Computed values

* Ni5Al3 (space group Pbam, orthorhombic): DFT-PBEsol calculated electronic band gap 0.00 eV
* Nb2Ni3Si (space group P63/mmc), (10-10) surface, 4.2 Å film: DFT (LDA) D(E) averaged from about 0.2 eV below to about 0.2 eV above EF 1.379 states/eV per atom
* Zr2WMoC4 (space group P2/m, monoclinic): DFT-PBEsol D(E) averaged from about 0.4 eV below to about 0.4 eV above EF 0.310 states/eV per atom
* VRu2Zn (space group P4/mmm, tetragonal), neutral Zn monovacancy, 32-atom host supercell: DFT-r2SCAN D(E) averaged from about 0.4 eV below to about 0.4 eV above EF 0.736 states/eV per atom
* Mg2In4Ga (space group P1), Si substituting for In (site 8 of 8), 1 in 16: r2SCAN+rVV10 (remark: doubtful: it includes the strain energy of another functional's geometry) energy of substitution 0.85 eV
* Ti4NbRu5 (space group P4/mmm): DFT-PBEsol D(E) averaged from about 0.2 eV below to about 0.2 eV above EF 0.398 states/eV per atom, GH 107.9 GPa, Hill Young's modulus EH 281.4 GPa, C11 421.4 GPa, C12 136.9 GPa, C13 157.5 GPa
* RbIO3 (space group Pmn21), (110) surface, 10.9 Å film: rSCAN (remark: doubtful: it includes the strain energy of another functional's geometry) surface energy σ 0.27 J m⁻²
* Mg5VO6 (space group C2/m, monoclinic): DFT-PBEsol GH 118.8 GPa, Hill Young's modulus EH 287.4 GPa, maximum spin magnetic moment on a single atom 2.287 Bohr magnetons, νH 0.209, polycrystalline longitudinal elastic wave velocity vl 9.053 km s⁻¹, S-wave velocity of the polycrystalline material 5.489 km s⁻¹
* Mn10FeNiCo8 (space group I4/mmm, tetragonal): PET-OMat-S (machine-learned potential) enthalpy of formation -0.04 eV atom⁻¹
* CoAlCl6 (space group C2): rVV10 average volume per atom 21.4 A^3/atom
* pyrite-type GeN2(001) surface, thickness t = 4.7 Å: N12 conduction band minimum below the vacuum level 3.65 eV
* BaIr2GaSn(100) surface (space group P4/nmm, tetragonal), thickness t = 8.9 Å: DFT-r2SCAN work function φ 3.43 eV
* Nb2C(10-10) surface (space group P-3m1, trigonal), thickness t = 8.1 Å: DFT (LDA) (remark: doubtful: it includes the strain energy of another functional's geometry) surface energy σ 3.42 J m⁻²
* RaHfO3 (space group Pm-3m, cubic), neutral interstitial O, 35-atom simulation cell, with respect to the elemental phases: DFT-HSE06 (remark: doubtful: it includes the strain energy of another functional's geometry) E_form 4.37 eV
* YCuP (space group I41md), (110) surface, 4.1 Å film: mTASK D(E) averaged from about 0.2 eV below to about 0.2 eV above EF 0.442 states/eV per atom
* IrPt2Sn4 (space group R-3m), (10-11) surface, 10.9 Å film: HSEsol D(E) averaged from about 0.2 eV below to about 0.2 eV above EF 0.374 states/eV per atom
* Ba4Ge2O (space group P2_1/m, monoclinic): DFT-r2SCAN length of lattice vector a 7.907 Å, cell parameter along the b axis 7.436 Å, lattice parameter c 8.541 Å, lattice angle β of the conventional cell 104.0 °
* HfTaSe2Te2 (space group P2/m): optB88-vdW (remark: doubtful: it includes the strain energy of another functional's geometry) enthalpy of formation -0.85 eV atom⁻¹
* Ag2Ge4As3P3 (space group P1, triclinic): DFT-r2SCAN AgGe2P3–AgGe2As3 mixing energy (Cc endmembers as reference) 17.14 meV atom⁻¹
* NbRhSb (space group F-43m), (110) surface, 10.9 Å film: DFT-r2SCAN (remark: doubtful) magnetization M 0.06 Bohr magnetons per atom
* D019 Ti3Sn: BLYP calculated electronic band gap 0.00 eV
* MgLaAg2(10-10) surface (space group P6_3/mmc, hexagonal), thickness t = 12.5 Å: DFT-HSE06 calculated electronic band gap 0.00 eV
* cotunnite (PbCl2), Tl on the Pb site, 1 out of 8: DD-r2SCANH calculated largest gap near EF 3.214 eV, calculated energy separation between the highest filled and lowest empty states 1.531 eV, total spin moment per cell 1 Bohr magnetons, maximum spin magnetic moment on a single atom 0.373 Bohr magnetons [experiment: PbCl2 (Pnma): band gap 4.86 eV (probably a direct gap, at an unstated temperature, from optical spectra, on microcrystals embedded in NaCl)]
* Ag2CO3 (space group P2_1/m, monoclinic): DFT-HSE06 calculated largest gap near EF 1.918 eV, calculated energy separation between the highest filled and lowest empty states 1.918 eV [experiment: band gap 2.5 eV (monoclinic)]
* Ca3Zn11 (space group Immm, orthorhombic): DFT-PBEsol D(E) averaged from about 0.4 eV below to about 0.4 eV above EF 0.381 states/eV per atom, GH 32.54 GPa, Hill Young's modulus EH 83.59 GPa, νH 0.284, polycrystalline longitudinal elastic wave velocity vl 4.372 km s⁻¹, S-wave velocity of the polycrystalline material 2.400 km s⁻¹
* ordered Ta0.5Nb0.5Mo(010) surface (space group Cmm2, orthorhombic), thickness t = 11.4 Å: MACE-MPA-0 (machine-learned potential) surface energy σ 2.57 J m⁻²
* Ga2BAs3 (space group I-4m2), (100) surface, 3.8 Å film: DFT-r2SCAN mean nearest-neighbor separation 2.201 Å, film thickness t from the outermost nuclear positions 5.061 Å, minimum nearest-neighbour distance 1.984 Å
* ZrCuSn (space group P31m, trigonal), neutral Cu-on-Zr antisite defect, 27-atom host supercell: DFT-r2SCAN D(E) averaged from about 0.4 eV below to about 0.4 eV above EF 0.408 states/eV per atom
* YRu2GeC (space group Cmcm), neutral Ru-on-Ge antisite, 30-atom cell, from the pure elements: r2SCAN+D3(BJ)+SOC (remark: doubtful: it includes the strain energy of another functional's geometry) E_form 1.44 eV
* Sr4Fe4O11 (space group Cmmm): PBEsol+DMFT (remark: not the ground state) maximum PM-phase persistent d-shell moment 4.444 Bohr magnetons, maximum equal-time d-shell moment 4.503 Bohr magnetons
* HfNbCS (space group P-6m2, hexagonal): DFT-r2SCAN D(E) averaged from about 0.4 eV below to about 0.4 eV above EF 0.333 states/eV per atom
* Cu4GaP10 (space group R3m, rhombohedral), Ag on the Cu site (6-fold site), 1 out of 8: DFT-PBEsol energy of substitution 0.14 eV